formula & space group & system & functional & remark & result & measured \\
\hline
SiO2 & P6222 & -1.2% biaxial strain in the (0001) plane & non-SCC DFTB (tight binding) & - & volume 12.9 Å³/atom & unstrained SiO2 (P6222): volume 13.23 Å³/atom (diffraction) \\
Si5GeN8 & Cc & +2% biaxial strain in the (001) plane, other dimensions held & PBEsol & - & mean electron effective mass 0.46 m_e & - \\
ScGe$_{2}$SbTe$_{5}$ & No. 156 & +2% biaxial strain in (0001), no Poisson relaxation & LDA & - & calculated band gap 0.41 eV & - \\
RbBF$_{4}$ & No. 63 & - & PBEsol & - & volume 18.1 Å³/atom & RbBF4 (Pnma): volume 15.61 Å³/atom (diffraction) \\
ZrGe$_{3}$O$_{8}$ & No. 6 & keeping the ZrTi$_{3}$O$_{8}$ lattice & PBE & - & calculated band gap 2.14 eV & - \\
sodium lithium sulfide NaLiS$_{2}$ & No. 164 & - & MACE-MPA-0+D3(BJ) (machine-learned potential) & - & shear modulus (Hill average) 11.35 GPa; Young's modulus (Hill average) 30.58 GPa; highest zone-centre vibration of the computed cell 444.5 cm⁻¹; energy relative to the P63/mmc order 44.45 meV/atom; Poisson's ratio (Hill average) 0.347; longitudinal speed of sound in a polycrystal 4.789 km/s & - \\
Sc2InGaO6 & R3 & -2.25% biaxial strain in the (0001) plane, other dimensions held & PBE & - & mean electron effective mass 0.52 m_e & - \\
rock-salt HfC & Fm-3m & -0.5% biaxial strain in the (001) plane & PBE & without LO-TO splitting & highest zone-center phonon frequency 441 cm-1 & - \\
In$_{2}$Ga$_{2}$PSb$_{3}$ & No. 38 & (001) in-plane biaxial strain of +1.6% & PET-OMat-S (machine-learned potential) & - & volume 31.1 Å³/atom & - \\
HgSnSeTe & No. 46 & P = 1.5 GPa & PET-MAD-S 1.6 (machine-learned potential) & - & volume 27.9 Å³/atom & - \\
WSSe & No. 156 & - & PET-OMAD-S (machine-learned potential) & doubtful: it includes the strain energy of another functional's geometry & formation energy -0.74 eV/atom & - \\
SnSi3 & R3m & +0.5% uniaxial strain along [11-20] & AM05 & doubtful: the gap is so narrow that the bands may be crossed or inverted & calculated band gap 0.12 eV & - \\
ScAlN2 & P4/mmm & - & PBEsol & - & volume 9.9 Å³/atom & - \\
HfSiC2 & Pm & - & PET-OMat-S (machine-learned potential) & without LO-TO splitting & highest zone-center phonon frequency 896 cm-1 & - \\
In$_{4}$Se$_{3}$S & No. 6 & - & PBE+D3(BJ) & - & volume 28.4 Å³/atom & - \\
GaAs & R-3m & - & HSE06@PBE & - & calculated smallest direct gap 1.154 eV & GaAs (zincblende, F-43m): band gap 1.43 eV \\